Computed values

formula & symmetry & case & method & calculated VBM–CBM gap [eV] & experiment \\
\hline
CaCu$_2$ & Imma & - & DFT-r2SCAN & 0.00 & - \\
CdSc2Se4 & Fd-3m & - & an optimally tuned hybrid with spin-orbit coupling & 1.66 & - \\
alpha-quartz GeO2 & P3221 & - & DFT-HSE06 & 5.48 & band gap = 6.6 eV (hexagonal, quartz type) \\
BBiS$_3$ & R-3 & - & HSE06+D3 & 1.27 & - \\
ordered Ge$_{0.125}$Si$_{0.875}$ & I-42m & - & HSE06+D3 & 0.99 & - \\
beta-AlGaO$_3$ & - & - & DFT-HSE06 & 5.33 & AlGaO3 (alloy, R-3c): band gap = 6.45 eV (film, XPS energy-loss onset) \\
MnScSi & Pnma & - & DFT-r2SCAN & 0.00 & - \\
Hf$_4$N$_7$RbZr$_2$ & R-3m & - & DFT-r2SCAN & 0.00 & - \\
Ga$_6$Sb$_5$Se$_6$ & P2 & - & DFT-HSE06 & 1.36 & - \\
Rb2HgH4 & Fddd & - & r²SCANh & 3.47 & - \\
BeMo$_{11}$O$_{48}$Ta$_{12}$ & Fmm2 & - & r²SCAN+U & 1.10 & - \\
SrB$_2$O$_4$ (strontium metaborate) & Pbcn & - & DFT-HSE06 & 6.83 & - \\
La$_3$O$_{24}$ThW$_6$ & P-1 & - & DFT-HSE06 & 1.42 & - \\
SrGa2Te4 & P4/nbm & - & G0W0 with spin-orbit coupling & 1.09 & SrGa2Te4 (I4/mcm): band gap = 0.93 eV (powder, 295 K, diffuse reflectance) \\
MgCN$_2$ (magnesium carbodiimide) & R-3m & - & r²SCAN0 & 6.25 & - \\
O$_9$Ti$_4$V$_2$ & P-3c1 & - & DFT-HSE06 & 1.27 & - \\
Ir$_2$Sc$_3$Si$_3$ & Cmcm & - & DFT-r2SCAN & 0.00 & - \\
ordered Cs$_2$Mg$_{0.5}$Cd$_{2.5}$Te$_4$ & I222 & - & DFT-HSE06 & 2.64 & - \\
Al$_6$Cu$_7$O$_{14}$Sc & R-3 & - & HSEsol & 3.62 & - \\
HfNO$_3$Ta & P2$_1$ & - & DFT-HSE06 & 4.22 & Ta0.5Hf0.5N0.5O1.5 (alloy, P21/c): band gap = 2.27 eV (diffuse reflectance) \\
In$_{14}$MgO$_{24}$Tc & P-1 & - & HSEsol & 2.20 & - \\
Ba$_2$O$_7$U$_2$ & Fd-3m & - & DFT-HSE06 & 2.26 & - \\
ZnGa2SiN4 & Pmn21 & - & DFT-HSE06 & 4.13 & - \\
Cl$_3$GeTl & Pna2$_1$ & - & DD-r²SCANH with spin-orbit coupling & 4.15 & - \\
Ge$_2$Mo$_2$NbTe$_5$ & I-42m & - & DFT-HSE06 & 0.96 & - \\
ordered LiTa$_{0.25}$Nb$_{0.75}$O$_3$ & R3 & - & DFT-HSE06 & 5.13 & LiTa0.25Nb0.75O3 (alloy, R3c): band gap = 4.1 eV (diffuse reflectance) \\
Mn$_3$O$_8$Zn$_2$ & P4$_3$32 & - & r²SCAN+U & 1.76 & - \\
BaO (baria) & F-43m & - & DFT-HSE06 & 3.61 & BaO (Fm-3m): band gap = 4.2 eV (single crystal) \\
Mg$_2$N$_8$Si$_5$ & Cc & - & DFT-HSE06 & 4.69 & - \\
KCa2PdSbO6 & C2/c & - & DFT-HSE06 & 3.70 & - \\
Ag$_{31}$N$_{16}$O$_{16}$S$_8$Sb & P1 & start: r²SCAN & GW (G0W0@r²SCAN) & 1.58 & - \\
Cu$_3$Sn & P4/nmm & - & DFT-r2SCAN & 0.00 & Cu3Sn (phase not stated): band gap = 0 eV (a metal, no gap) \\